How well do first-principles methods describe Na3AgO2 (Ibam)?

### Volume
| source | value | notes |
|---|---|---|
| PBE | 15.16 Å³/atom | calculated |
| MS0 | 14.38 Å³/atom | calculated |
| HSE06 | 14.63 Å³/atom | calculated |
| r2SCAN | 14.44 Å³/atom | calculated |
| vdW-DF-cx | 15.04 Å³/atom | calculated |
| r²SCAN+rVV10 | 14.23 Å³/atom | calculated |
| PBEsol | 14.49 Å³/atom | calculated |
| MACE-MPA-0 (machine-learned potential) | 15.32 Å³/atom | calculated |
| experiment | 14.68 Å³/atom | diffraction |
| experiment | 14.74 Å³/atom | diffraction |